With rVV10, we obtain for a free-standing 2D crystal of ordered Hf₀.₆Ti₀.₄S₀.₈Se₁.₂ in Cm, monoclinic (2-layer-thick film) an ionization potential (IP) of 5.6 eV. With DFT-LDA, we obtain for V_Ca⁰ in Ca₂Pd₃Zn in R3̄m, rhombohedral (pure-element reservoirs, 24-atom supercell) (remark: doubtful: it includes the strain energy of another functional's geometry) a formation energy of 2.1 eV. With r²SCAN+SOC, we obtain for Ge_Al in Ti₃Cu₄Al in Pmm2, orthorhombic (site fraction 1/4) an electronic DOS in a window of about ±0.4 eV centered on the Fermi energy of 0.590 states/eV per atom. Calculations on SrNiAl₂(112̄0) surface in R3m, rhombohedral (d_slab = 8.4 Å) with PET-OMat-S (machine-learned potential) yield a γ_surf of 0.9 J m-2. Experimentally, undoped ZnSe (zincblende, F-43m) has a band gap of 2.67 eV. Calculations on Pb substituting for Zn in zinc-blende ZnSe in F-43m (6.25% Pb) with HSE06 hybrid DFT yield a calculated largest energy gap near the Fermi level of 1.620 eV and a calculated energy of the lowest unoccupied state relative to the highest occupied state of 1.620 eV. Calculations on YScN₂(1 1 0) surface in I4₁/amd, tetragonal (d_slab = 6.6 Å) with r²SCAN+D3(BJ)-ATM yield a calculated energy band gap of 1.4 eV. Experiment gives Ta2O5 (phase not stated) a formation enthalpy of -2091.6 kJ/mol (298 K). With SCAN+rVV10, we obtain for B-Ta2O5 in C2/c (remark: doubtful: it includes the strain energy of another functional's geometry) an E_f of -3.1 eV atom⁻¹. With OFR2, we obtain for Sr₄Ti₂MoRuO₁₂ in I4/mmm, tetragonal (remark: doubtful) a directionally averaged hole effective mass (harmonic mean) of 3.210 m₀. With r2SCAN meta-GGA, we obtain for V_Sn⁰ (next to 4 Si) in Sn₃GeSi₂ in I4̄m2, tetragonal (30-atom host supercell) (remark: doubtful) a total magnetic moment per cell of 0.251 μB and a maximum local spin moment of 0.110 μB. With DFT (PBEsol), we obtain for the (010) surface of Pd4Te in Fdd2 (13.2 Å film) an average nearest-neighbour interatomic distance of 2.580 Å, a separation of the film's two opposite outermost atomic planes of 12.03 Å and a shortest interatomic contact of 2.556 Å. Calculations on V_Ti⁰ in TiTaNi₂Si₂ in Amm2, orthorhombic (24-atom host supercell) with r2SCAN meta-GGA yield an electronic DOS in a window of about ±0.4 eV centered on the Fermi energy of 0.642 states/eV per atom. With HSE06 hybrid DFT, we obtain for Mg₂C₃(0 1 0) surface in C2/m, monoclinic (d_slab = 11.6 Å) a calculated direct band gap of 2.602 eV. Calculations on ZrTiTe4 in P2/m with MS-PBEl yield an electronic DOS in a window of about ±0.4 eV centered on the Fermi energy of 0.392 states/eV per atom. With HSE06 hybrid DFT, we obtain for Si substituting for Ga in PtAuGa2 in P-3m1 (16.7% Si) an electronic DOS in a window of about ±0.4 eV centered on the Fermi energy of 0.341 states/eV per atom. Calculations on the (010) surface of V5Cu in Cmmm (6.0 Å film) with HISS yield a work function φ of 4.7 eV. Calculations on Pb_Mg in BaCa₄Mg in P4/mmm, tetragonal (site fraction 1/4) with r2SCAN meta-GGA yield an a of 4.066 Å, a unit-cell parameter c of 15.39 Å, a mean dopant-site bond length (CN = 8) of 3.386 Å and a change in average atomic volume of -0.736 %. Calculations on a neutral N-on-C antisite in Ti3HfCN3 in Pm-3m (32-atom cell, from the pure elements) with SevenNet-0 (machine-learned potential) yield a formation energy of -1.4 eV. Calculations on Zr_Cu (next to 8 Cu) in D03 Cu₃Al (site fraction 1/24) with SevenNet-0 (machine-learned potential) yield a substitution energy of 0.2 eV. Calculations on ZrSn₃Se₈ in P2/m, monoclinic with HISS yield a calculated energy band gap of 1.1 eV. With DFT (PBEsol), we obtain for the (100) surface of AgInGeO4 in I-4 (5.4 Å film) an electron affinity of 5.7 eV. Calculations on Cu₂VSe₂S₂ in Cmm2, orthorhombic with rev-vdW-DF2 yield an electronic DOS in a window of about ±0.4 eV centered on the Fermi energy of 0.661 states/eV per atom and an enthalpy of mixing ΔH_mix from the P4̄2m end members Cu₂VS₄ and Cu₂VSe₄ of -3.774 meV per atom. Calculations on LaZn₂GaGe(0 1 0) surface in Imm2, orthorhombic (d_slab = 4.3 Å) with DFT (PBEsol) yield an electronic DOS in a window of about ±0.2 eV centered on the Fermi energy of 0.955 states/eV per atom. With r2SCAN meta-GGA, we obtain for Fe₅Co₄(1 1 0) surface in I4/mmm, tetragonal (d_slab = 11.9 Å) a work function φ of 4.9 eV. With r²SCAN+SOC, we obtain for PdPtSb₂(101̄0) surface in P3̄m1, trigonal (d_slab = 3.6 Å) a work function φ of 5.2 eV. Calculations on V_Al⁰ in RbKAlF₅ in Pmmm, orthorhombic (pure-element reservoirs, 32-atom supercell) with r2SCAN meta-GGA yield a formation energy of 18.0 eV. With BEEF-vdW, we obtain for ScSbTe(0 1 0) surface in Pnma, orthorhombic (d_slab = 8.1 Å) (remark: doubtful: it includes the strain energy of another functional's geometry) a γ_surf of 0.7 J m-2. With N12, we obtain for Pb substituting for Al in LaYAl2 in P4/mmm (1 in 16) (remark: doubtful: it includes the strain energy of another functional's geometry) a substitution energy of 0.1 eV. Calculations on Sn-site vanadium in Zn₂SnSe₄ in I4̄, tetragonal (site fraction 1/5) with vdW-DF yield a calculated energy of the lowest unoccupied state relative to the highest occupied state of 0.200 eV. Calculations on the (100) surface of SrAgTaS4 in P21/m (11.8 Å film) with r2SCAN meta-GGA yield an electron affinity of 4.0 eV. With rVV10, we obtain for a sheet of VSnS4 in P2/c (1 layer) an E_f of -0.6 eV atom⁻¹. As measured, undoped Sb2SeTe2 (alloy, R-3m) has a band gap of 0.38 eV (4.2 K, infrared transmission). Calculations on V_Sb⁰ (next to 1 Se and 5 Te) in Sb₂SeTe₂ in P2₁/m, monoclinic (40-atom host supercell) with HSE06+D3(BJ) yield a calculated largest energy gap near the Fermi level of 0.690 eV and a calculated energy of the lowest unoccupied state relative to the highest occupied state of 0.000 eV. Calculations on LaIrSn3 in I4mm with rVV10 (remark: doubtful: it includes the strain energy of another functional's geometry) yield an E_f of -0.5 eV atom⁻¹.